PBE predicts that MgSe<sub>3</sub>Zn<sub>2</sub>(010) surface (Imm2) (18.3 Å thick) (remark: doubtful: it includes the strain energy of another functional's geometry) has a γ<sub>surf</sub> of 0.32 J m⁻².
LDA gives Pd<sub>2</sub>SeTe (P-6m2) an average DOS within approximately ±0.2 eV of the Fermi level of 0.556 states/eV per atom and a Fermi-surface average of v<sub>F</sub> of 4.974 10⁵ m/s.
PBE predicts that a neutral silicon vacancy defect (site 1 of 3) in GeSi<sub>5</sub> (C2/m) (36-atom host supercell) has a calculated gap between the highest occupied and lowest unoccupied levels of 0.000 eV.
MACE-MPA-0 (machine-learned potential) predicts that TaTi(110) surface (Pm-3m) (4.6 Å thick) has a γ<sub>surf</sub> of 1.74 J m⁻².
PBE gives Al<sub>2</sub>CuIr(110) surface (Cmme) (6.5 Å thick) a mean distance to the closest neighbouring atom of 2.533 Å, a film thickness measured between the outermost atomic centers of 4.587 Å and a min. internuclear distance of 2.478 Å.
rev-vdW-DF2 gives the (110) surface of ScAlN2 (P4/mmm) (8.7 Å film) an electron affinity (EA) of 2.54 eV.
r²SCAN predicts that Cs<sub>3</sub>H<sub>4</sub>Rb (Pm-3m) has an ε(0) of 9.8.
In experiments on SiC (P63mc), the band gap is 3.33 eV (2H, indirect). HSE06 gives 2H-SiC (P63mc) a calculated largest energy gap near the Fermi level of 3.210 eV and a calculated gap between the highest occupied and lowest unoccupied levels of 3.210 eV.
PBEsol predicts that RuTa(11-20) surface (R-3m) (4.4 Å thick) has a WF of 4.11 eV.
As measured, AlCo (Pm-3m) has a = 2.854 Å (β) and a density of 6.14 g/cm³ (B2, from lattice parameters). PBE predicts that beta-AlCo has a cell parameter a of 2.851 Å, a volumetric mass density of 6.156 g/cm3, a mean distance to the closest neighbouring atom of 2.469 Å and a min. internuclear distance of 2.469 Å.
MACE-MPA-0 (machine-learned potential) predicts that a neutral magnesium vacancy defect in Bi<sub>2</sub>Mg<sub>2</sub>Yb (P-3m1) ((0001) biaxial strain ε = -1.2%, 30-atom cell, relative to the pure elements) has a ΔE<sub>f</sub> of 1.37 eV.
LDA gives HfSiTi (Cmcm) an average DOS within approximately ±0.2 eV of the Fermi level of 1.251 states/eV per atom.
PBE gives a (110) surface slab of S<sub>4</sub>SnTi (film thickness ~8 Å, plane indexed on the ordered lattice) a VBM depth below vacuum of 6.08 eV.
In the lab, Ge3N4 (phase not stated) shows a formation enthalpy of -15.7 kcal/mol (298 K). PBE predicts that Ge<sub>3</sub>N<sub>4</sub> (I-43d) (remark: doubtful: it includes the strain energy of another functional's geometry) has a heat of formation of 0.08 eV per atom.
Experimentally, Bi2MnTe4 (R-3m) has an ordered moment of 4.04 μB (for Mn, 10 K, neutron powder diffraction). SCAN predicts that Bi<sub>2</sub>MnTe<sub>4</sub> (R-3m) has a largest atomic spin magnetic moment of 4.333 μB.
PBE gives GeNiPd(010) surface (Amm2) (22.2 Å thick) a WF of 4.63 eV.